| Crystal | Space group | System | Theory | Remark | Result | experiment |
|---|---|---|---|---|---|---|
| HgB2Se4 | #82 | - | r2SCAN meta-GGA | - | net moment 0.00 μB per atom | - |
| TiReRuGa | F-43m | - | r2SCAN meta-GGA | - | volume 14.3 Å³ per atom | - |
| Ti6OsGe | #200 | - | r2SCAN meta-GGA | - | largest atomic moment 0.46 μB; magnetisation 0.35 T; size of the spin polarisation at Fermi level 13 %; lead of parallel spins over the best other order 10 meV per magnetic atom | - |
| TiO2 | #65 | - | r2SCAN meta-GGA | - | energy of formation -3.21 eV per atom | TiO2 (P42/mnm): formation enthalpy -943.9 kJ/mol, or -3.261 eV/atom (298 K, CODATA review of thermochemical data) |
| HgF·H2O | Cmmm | - | r²SCAN+D4 | - | volume 13.2 Å³ per atom | - |
| TaSbO4 | Pna21 | - | r²SCAN+rVV10 | - | density 7.63 g/cm³; energy above competing phases -40 meV/atom; cohesive energy 6.23 eV/atom | density 7.5 g/cm³ (stibiotantalite, single crystal, specific gravity) |
| CaPtSn | #62 | element: Sn | PBEsol, harmonic | - | lowest optical phonon at Γ (negative if imaginary) by PBEsol 45 cm⁻¹; highest phonon at Γ without the LO shift by PBEsol 209 cm⁻¹; lowest phonon among the waves that double the cell (negative if imaginary) by PBEsol 31 cm⁻¹; most imaginary phonon (negative, or 0 if there is none) by PBEsol 0 cm⁻¹; top of the phonon spectrum by PBEsol 209 cm⁻¹; mean phonon frequency by PBEsol 128 cm⁻¹ | - |
| Sr4SiI4 | #12 | - | r²SCAN+rVV10 with independent particles and r²SCAN+rVV10's gap | - | electronic permittivity by independent particles 6.21; spread of the onset of absorption between polarisations 0.61 eV | - |
| TlAgTe | P4/nmm | - | r2SCAN meta-GGA | without LO-TO splitting | top optical phonon 107 cm⁻¹ | - |
| CuSnTaS5 | P21/m | - | PET-MAD, harmonic, on a structure that the potential relaxed and DFT didn't | - | lowest optical phonon at Γ (negative if imaginary) by a learned potential 31 cm⁻¹; highest phonon at Γ without the LO shift by a learned potential 368 cm⁻¹; lowest phonon among the waves that double the cell (negative if imaginary) by a learned potential 13 cm⁻¹; most imaginary phonon (negative, or 0 if there is none) by a learned potential 0 cm⁻¹; top of the phonon spectrum by a learned potential 368 cm⁻¹; mean phonon frequency by a learned potential 207 cm⁻¹ | - |
| Cs2Ba2NH3 | R-3m | - | r²SCAN+rVV10 | - | energy of formation -0.49 eV per atom | - |
| YCuSi | #194 | - | r²SCAN+rVV10 | - | net moment 0.00 μB per atom | - |
| BiSiTe3 | R-3 | - | r²SCAN+D4 | - | density 6.05 g/cm³; energy above competing phases -52 meV/atom | - |
| chalcopyrite MgSiAs2 | #122 | - | GW (G0W0 from r²SCAN) | - | theoretical band gap 2.17 eV | optical gap 1.83 eV (at an unstated temperature) |
| Zr6RhPb2 | #189 | - | r2SCAN meta-GGA | - | net moment 0.00 μB per atom | - |
| Tl3LaCu2S4 | #12 | temperature: 300 | Boltzmann equation in PET-MAD, on a structure that the potential relaxed and DFT didn't | - | mean lattice thermal conductivity at 300 K by the Boltzmann equation in a learned potential 0.43 W/(m K); lattice thermal conductivity in its best direction at 300 K by the Boltzmann equation in a learned potential 0.66 W/(m K); lattice thermal conductivity in its worst direction at 300 K by the Boltzmann equation in a learned potential 0.29 W/(m K); ratio of the best direction's lattice thermal conductivity to the worst's at 300 K by the Boltzmann equation in a learned potential 2.29; mean lattice thermal conductivity with one isotope of each element at 300 K by the Boltzmann equation in a learned potential 0.43 W/(m K); mean width of the phonons, as a share of their frequency, at 300 K by the Boltzmann equation in a learned potential 7.5 % | - |
| cubic CsGeBr3 | #221 | - | HSE06 hybrid DFT | - | theoretical least direct gap 1.02 eV | - |
| Cs2TeSe2 | Imm2 | gap: HSE06, wavelength: 589, thickness: 500 | r²SCAN+rVV10 | - | theoretical Kane energy of the transition across the least direct gap 0.00 eV | - |
| TlGaO2 | #155 | - | r2SCAN meta-GGA | - | energy of formation -1.57 eV per atom | - |
| La3GaO6 | #36 | - | HSE06, of the electrons alone, at long wavelengths | - | birefringence 0.023; refractive index 1.945 | - |
| Zr2Se3 | #15 | - | r2SCAN meta-GGA | - | energy of formation -1.54 eV per atom | - |
| BiPaO4 | #141 | - | r2SCAN meta-GGA | - | electronic permittivity by r2SCAN 6.40 | - |
| CaMg2N2 | #164 | - | r2SCAN meta-GGA | - | static permittivity 15.7 | - |
| Bi4CdSe7 | #164 | - | HSE06 hybrid DFT | - | theoretical band gap 0.70 eV | - |
| BaSmNi2O5 | P4/mmm | - | r2SCAN meta-GGA | - | volume 12.6 Å³ per atom | - |
| TlSbSe2 | #166 | - | HSE06 hybrid DFT | - | theoretical band gap 0.19 eV | TlSbSe2 (monoclinic, P21): band gap 0.82 eV (single crystal) |
| SiAsH | #11 | - | r²SCAN+rVV10 | - | hole mass in the heaviest direction 5.31 mₑ; density-of-states mass of the holes 0.90 mₑ; holes' distance to the next band at their edge 0.49 eV; holes' least distance to the next band, among the states near their edge 0.39 eV | - |
| MgBe3Ge2O8 | #143 | - | r2SCAN meta-GGA | - | electronic permittivity 2.40 | - |
| BaPtCdIn2 | I4mm | - | r2SCAN meta-GGA | - | net moment 0.00 μB per atom | - |
| K6MgO4 | #186 | - | HSE06 hybrid DFT | - | theoretical least direct gap 3.15 eV | - |
| Pd2TlIn | #225 | - | r2SCAN meta-GGA | - | share of sunlight that a flat surface absorbs 34 %; plasmonic quality −ε1/ε2 at 633 nm 0.47; reflectance at 633 nm 59 %; transmittance of daylight through a film 10 nm thick 31 % | - |
| ScGe2 | Cmcm | - | r2SCAN meta-GGA | - | net moment 0.00 μB per atom | - |